Calculated properties

crystal	symmetry	system	theory	remark	maximum zone-center phonon frequency (no LO-TO splitting) [cm^-1]	measured
IrPdSi	F-43m	-	PET-OMat-S (machine-learned potential)	without LO-TO splitting	349	-
PdIn	Pm-3m	+2% (111) biaxial strain	PET-MAD-S 1.6 (machine-learned potential)	without LO-TO splitting	145	-
Cd5SSe3Te	R3m	under 8 GPa pressure	HSEsol	without LO-TO splitting	327	-
CdO	Fm-3m	-	rev-vdW-DF2	without LO-TO splitting	257	highest zone-centre phonon 262 cm⁻¹ (rocksalt, infrared measurements)
perovskite gadolinium scandate	-	uniaxial strain ε = -3% along [001]	MACE-MPA-0 (machine-learned potential)	without LO-TO splitting	641	unstrained GdScO3 (Pnma): highest zone-centre phonon 669 cm⁻¹ (single crystal, polarized Raman scattering at room temperature)
ordered ZnS0.5Te0.5	P3m1	+2.4% biaxial strain parallel to (11-20), zero out-of-plane strain	DFT-PBEsol	without LO-TO splitting	303	-
MnIr2Al	Fm-3m	lattice parameters set to MnCo2Al values	DFT-PBEsol	without LO-TO splitting	447	-
GeSnS3Te	P3m1	-	r2SCAN+D3(BJ)	without LO-TO splitting	353	-